formula, symmetry, case, observed, method, result
LaRh2Zn3, P6/mmm, -, -, SevenNet-l3i5 (machine-learned potential), formation energy from the elements -0.6 eV/atom
PbSnSe2, P4/mmm, ε_biax = +1.6% in the (001) plane, -, sX-LDA, cell volume per atom 28 Å³/atom
1T-TaSe2, P-3m1, +2% uniaxial strain along [1-100], unstrained TaSe2 (P63/mmc): volume = 21.75 Å³/atom (diffraction), rev-vdW-DF2, cell volume per atom 22 Å³/atom
Al3Ga2PAs4, Imm2, -, -, HSE12, cell volume per atom 22 Å³/atom